DFT results

PET-MAD-S 1.6 (machine-learned potential) predicts that TaRu (space group C2/c) has a V/N of 16 A^3/atom. In the lab, TaRu (P4/mmm) shows a volume of 15.79 Å³/atom (diffraction).
EAM (force field) predicts that NiCu3Al3 (space group R3m) (remark: doubtful: it relaxed to a cell whose proportions differ from the given one's by over 8%) has a V/N of 14 A^3/atom.
r²SCAN predicts that Zr5CN4 (space group Immm) has a V/N of 12 A^3/atom.
r²SCAN predicts that Sr4Ni4Sn2SiGe5 (space group Cm) has a V/N of 21 A^3/atom.
PET-MAD-S 1.6 (machine-learned potential) gives PoO2 (space group Fm-3m) a V/N of 14 A^3/atom. Measurements on it find a volume of 14.93 Å³/atom (diffraction).
OFR2 gives Ca2Ir3Rh (space group R-3m) a V/N of 18 A^3/atom.
rev-vdW-DF2 predicts that ordered InSe0.25S0.75 (space group P1) has a V/N of 25 A^3/atom.
r2SCAN+D3(BJ) predicts that CrS2 (space group R3m) has a V/N of 16 A^3/atom.
HSE gives Ba2SiO4 (space group P21/m) a V/N of 18 A^3/atom. Experimentally, Ba2SiO4 (Pnma) has a volume of 15.84 Å³/atom (diffraction).
GGA-PBEsol gives GdCd3 (space group P63/mmc) a V/N of 23 A^3/atom.
PET-OMat-S (machine-learned potential) predicts that WTi2O6 (space group P-31m) has a V/N of 11 A^3/atom.
r²SCAN gives ZnInGa (space group P4/nmm) a V/N of 20 A^3/atom.
r²SCAN gives MgZnGeSiO6 (space group Cc) a V/N of 11 A^3/atom.
GGA-PBEsol predicts that Co2Cu4AgAl (space group Pmm2) has a V/N of 12 A^3/atom.
r²SCAN gives ordered In0.6Ga0.4As0.2Sb0.8 (space group Cm) a V/N of 31 A^3/atom.
r²SCAN predicts that ordered Hf0.5Zr3.5V3Fe3W2 (space group R3m) has a V/N of 16 A^3/atom.